* BaMn3P3 (space group Pmm2): DFT (r2SCAN) ρ<sub>calc</sub> 4.43 g/cm³, energy relative to competing phases 176 meV per atom, cohesive energy (E<sub>coh</sub>) 3.86 eV per atom, Fermi-level density of states 0.26 per eV per atom
* Cs<sub>2</sub>NaP<sub>7</sub> (space group Cm, #8): HSEsol calculated E<sub>g</sub>^dir 2.74 eV, ρ<sub>calc</sub> 2.17 g/cm³, energy relative to competing phases 73 meV per atom
* NaYS<sub>4</sub> (space group P4/nbm, #125): hybrid DFT (HSE06) calculated electronic band gap 1.9 eV
* EuIrSi<sub>3</sub> (space group I4mm, #107): DFT (r2SCAN) volume 18 Å^3/atom
* Ga<sub>3</sub>VO<sub>7</sub> (space group R3m, #160): hybrid DFT (HSE06) calculated E<sub>g</sub>^dir 5.01 eV
* NaFe2O4 (space group P-1): r2SCAN+U+rVV10 maximum local moment m<sub>max</sub> 3.98 μB, J<sub>s</sub> 0.00 T, min(E<sub>non</sub>-FM) − E<sub>FM</sub> -67 meV per magnetic atom
* NaSiB (space group P6<sub>3</sub>/mmc, #194): r2SCAN+rVV10 compression modulus 72 GPa
* TlTaS<sub>3</sub> (space group Pna2<sub>1</sub>, #33): DFT (r2SCAN) volume 29 Å^3/atom [expt.: TlTaS3 (Pnma): volume 22.97 Å³/atom (diffraction)]
* Gd<sub>2</sub>O<sub>2</sub>(CN<sub>2</sub>) (space group P-3m1, #164): DFT (PBE) ρ<sub>calc</sub> 6.21 g/cm³, energy relative to competing phases -65 meV per atom, cohesive energy (E<sub>coh</sub>) 6.69 eV per atom
* CsMnFeS<sub>3</sub> (space group C222<sub>1</sub>, #20): hybrid DFT (HSE06) calculated E<sub>g</sub>^dir 1.98 eV
* CuSnCl<sub>3</sub> (space group R3c, #161): r2SCAN+rVV10 magnetization M 0.0 μB per atom
* MgTiRh6B (space group F-43m): DFT (r2SCAN) compression modulus 226 GPa
* Mn<sub>3</sub>Pt (space group P6<sub>3</sub>/mmc, #194): DFT (r2SCAN) maximum local moment m<sub>max</sub> 3.95 μB, J<sub>s</sub> 0.73 T, absolute spin polarisation at the Fermi level 22 %, min(E<sub>non</sub>-FM) − E<sub>FM</sub> -209.5 meV per magnetic atom [expt.: Mn3Pt (Pm-3m): ordered moment 3 μB (for Mn, 77 K, neutron powder diffraction)]
* BeCN2 (space group Pna21): DFT (PBE) calculated electronic band gap 5.5 eV
* Cs4NiO2Br3 (space group P-1): r2SCAN+U volume 37 Å^3/atom
* CsNbTe3 (space group P63/mmc): r2SCAN+rVV10 calculated electronic band gap 0.0 eV
* TlAl<sub>2</sub>TeBr<sub>5</sub> (space group P-1, #2): HSEsol volume 37 Å^3/atom
* NaBiS2 (space group C2/c): DFT (PBE) magnetization M 0.0 μB per atom
* Cu3TiCl6 (space group P31m): r2SCAN+U+rVV10 magnetization M 0.0 μB per atom
* AgHgVO<sub>4</sub> (space group Cmcm, #63): DFT (r2SCAN) volume 15 Å^3/atom [expt.: AgHgVO4 (C2): volume 14.04 Å³/atom (293 K, diffraction)]
* Pr2MgReO6 (space group P21/c): DFT (r2SCAN) volume 12 Å^3/atom
* Cs<sub>2</sub>Pa(O<sub>2</sub>)F<sub>5</sub> (space group C2/c, #15): hybrid DFT (HSE06) calculated E<sub>g</sub>^dir 4.01 eV
* Ag<sub>2</sub>SeO<sub>4</sub> (space group Fddd, #70): r2SCAN+rVV10 magnetization M 0.0 μB per atom
* Ru<sub>2</sub>TaSi (space group Fm-3m, #225): DFT (PBE) formation energy from the elements -0.4 eV per atom